[r2SCAN+rVV10] GaSiTe3 (P-31m): bulk elastic modulus = 30 GPa
[anisotropic Eliashberg theory in r2SCAN] As3 Se1 Zr2 (P4mm): Tc (anisotropic Eliashberg, r2SCAN, any SOC correction included) = 0.1 K
[r²SCAN] Co1 Ga5 Sc1 (P4/mmm): product of bulk resistivity and electron mean free path = 15.7 10⁻¹⁶ Ω m², ρλ along the best axis = 13.4 10⁻¹⁶ Ω m², ρλ along the worst axis = 24.1 10⁻¹⁶ Ω m², spin polarization of the current (negative for minority spin) = 0.00 %
[r²SCAN] La1 Mg4 Ni1 (Pmma): bulk elastic modulus = 47 GPa
[r²SCAN] Ca2 P3 Pd6 (P-62m): bulk elastic modulus = 121 GPa
[HSE06 with spin-orbit coupling] wurtzite lithium chloride: electron density-of-states effective mass on the n side = 0.52 mₑ, computed difference between the lowest direct and fundamental band gaps (E_dir − Eg) = 0.00 eV
[r2SCAN+rVV10] Ge4 S1 Se3 (P-1): atomic volume = 23 Å3/atom
[r2SCAN+rVV10] CaMg2As2 (P-3m1): modulus of elasticity in shear = 42 GPa, Young modulus = 100 GPa
[phonons at Γ and the response to a field (r2SCAN)] Ga1 La1 O1 Se2 (Pca21): static dielectric constant εs (AMSET input) = 15.7, effective phonon energy for polar optical scattering = 33 meV
[r²SCAN] Li1 N2 P1 (I-42d), (101) face (remark: may be polar): γ_surf = 2.4 J m⁻²
[r²SCAN] Hf2 N1 Zr1 (Cmmm): atomic volume = 18 Å3/atom
[r2SCAN+rVV10] Hf2 In1 Nb1 (Cmcm): a* − b* = 2.6
[r2SCAN+rVV10] Bi1 In1 Se1 (Pnma): hole effective mass in the heaviest direction = 0.65 mₑ, VB1–VB2 splitting at the VBM = 0.23 eV, smallest separation ΔE_min to the next band for near-edge hole states = 0.00 eV, splitting between the spin-up and spin-down valence band maxima = 0.00 eV
[r²SCAN] pyrochlore thulium stannate: bulk elastic modulus = 194 GPa
[r²SCAN] As4 Ga4 Hg1 Se1 (Cm): atomic volume = 24 Å3/atom
[DD-r2SCANH with spin-orbit coupling] Ba2 Bi1 Nb1 O6 (R-3): computed electronic band gap = 3.2 eV; vs observed: Ba2 Bi1 Nb1 O6 (double perovskite, R-3): band gap = 2.8 eV (film, 300 K, UV-vis-NIR absorption)
[r2SCAN+U] LiFeMoO4Cl (P21/m): modulus of elasticity in shear = 25 GPa, Young modulus = 65 GPa
[r2SCAN+rVV10] Mg4 Se3 Te1 (Pmn21): modulus of elasticity in shear = 16 GPa, Young modulus = 42 GPa
[r²SCAN] Hf1 N1 Zr4 (C2/c), (111) face: γ_surf = 1.9 J m⁻²
[r²SCAN] Al3 Ca1 Li1 N4 (I41/a): r2SCAN Boltzmann-transport lattice thermal conductivity κl along the best-conducting direction at 300 K = 4.94 W m⁻¹ K⁻¹
[r²SCAN] Ag1 Al1 Cd2 Se4 (I-42m): lattice thermal conductivity along the a axis at 300 K from the Boltzmann transport equation with r2SCAN = 1.90 W m⁻¹ K⁻¹, r2SCAN lattice thermal conductivity κL in the b direction at 300 K from the phonon Boltzmann equation = 1.90 W m⁻¹ K⁻¹, c-axis lattice thermal conductivity at 300 K from the Boltzmann transport equation with r2SCAN = 1.95 W m⁻¹ K⁻¹, mean free path above which phonons carry half of the heat at 300 K (Boltzmann transport, r²SCAN) = 120.1 nm, direction-averaged phonon thermal conductivity of the isotopically pure crystal at 300 K from the Boltzmann transport equation with r2SCAN = 1.93 W m⁻¹ K⁻¹, four-phonon scattering fraction for heat-carrying modes at 300 K from the Boltzmann transport equation with r2SCAN = 29.8 %
[AMSET (on r2SCAN's bands)] Ca3 O4 Zn1 (Cm): μe in the photodiode = 41.0 cm²/(V s), μp in the photodiode = 3.2 cm²/(V s)
[r²SCAN] Bi1 O6 Re2 (C2/c), (110) face: γ_surf = 1.4 J m⁻²
[linear response in r2SCAN] In1 Mg16 Sr2 (R3m): electron-phonon coupling constant = 0.26